DFT results

monoclinic Ag2Ga2S3Se (No. 5) by DFT-PBEsol => volume 21.7 Å3/atom
tetragonal FeBe3 (No. 123), -1.6% axial strain in the [110] direction by r2SCAN-L (remark: not the ground state; doubtful: it relaxed to a cell whose proportions differ from the given one's by over 8%) => volume 8.4 Å3/atom
chalcopyrite MgSnSb2 by DFT (LDA) => volume 33.2 Å3/atom
monoclinic TlCl2Br (No. 8), external pressure of 4.5 GPa by SevenNet-l3i5+D3(BJ) (machine-learned potential) => volume 24.8 Å3/atom
ZnO (F-43m) by DFT-r2SCAN => volume 11.9 Å3/atom; vs measured: ZnO (P63mc): volume 11.90 Å³/atom (293 K, diffraction)
orthorhombic CaZrO3 (No. 63) by optB88-vdW => volume 12.8 Å3/atom; vs measured: CaZrO3 (Pm-3m): volume 12.99 Å³/atom (diffraction)
Ba2In6BiSb (Amm2) by DFT-HSE06 => volume 32.7 Å3/atom
stannite BeCu2SnS4 by PET-OMat-S (machine-learned potential) => volume 18.7 Å3/atom
4H-SnS2 (P63mc), +4.5% biaxial strain in the (0001) plane by rev-vdW-DF2 => volume 24.1 Å3/atom
Rh4As4Se3S (R3) by DFT-r2SCAN => volume 17.4 Å3/atom
hexagonal ZrVP (No. 189) by DFT-r2SCAN (remark: doubtful) => volume 15.5 Å3/atom; vs measured: ZrVP (Pnma): volume 15.39 Å³/atom (diffraction)
CsCl-type PdAl by r2SCAN+rVV10 => volume 14.1 Å3/atom
rhombohedral Mg2CoZn3 (No. 166) by r2SCAN-L => volume 14.9 Å3/atom
SrP3 (C2/m) by DFT-PBEsol => volume 21.6 Å3/atom
monoclinic In3GaAs3Sb (No. 6) by DFT-r2SCAN => volume 28.7 Å3/atom
tetragonal CaY2Ag2Au (No. 107) by DFT-r2SCAN => volume 23.9 Å3/atom
AlB2N3 (Imm2) by PET-MAD-S 1.6+D3(BJ) (machine-learned potential) => volume 7.2 Å3/atom
trigonal Zr2VC3 (No. 164) by mBEEF => volume 11.5 Å3/atom
cubic V3In (No. 223), external pressure of 6 GPa by r2SCAN+SOC => volume 14.6 Å3/atom
hexagonal YAl2 (No. 191) by TPSS => volume 20.7 Å3/atom
rhombohedral Ba2LaRuO6 (No. 148), +2% axial strain in the [0001] direction by DFT-r2SCAN (remark: not the ground state) => volume 15.8 Å3/atom; vs measured: unstrained Ba2LaRuO6 (P-1): volume 15.59 Å³/atom (diffraction)
tetragonal Mo2Al (No. 140) by DFT-PBEsol => volume 15.1 Å3/atom
monoclinic ZnV2O6 (No. 5), -0.75% isotropic strain within the (100) plane by DFT-PBEsol (remark: doubtful) => volume 12.9 Å3/atom
trigonal LiI (No. 164), +1% axial strain in the [1-100] direction by HSE06+D3 => volume 32.6 Å3/atom; vs measured: unstrained LiI (Fm-3m): volume 27.00 Å³/atom (diffraction)